With r²SCAN, we obtain for La2Mo3O12 (No. 113) a V/N of 19.0 Å3/atom. Experiment gives La2Mo3O12 (C2/c) a volume of 15.21 Å³/atom (diffraction).
With r2SCAN+rVV10, we obtain for BCoNOSr2 (No. 129) a V/N of 14.4 Å3/atom.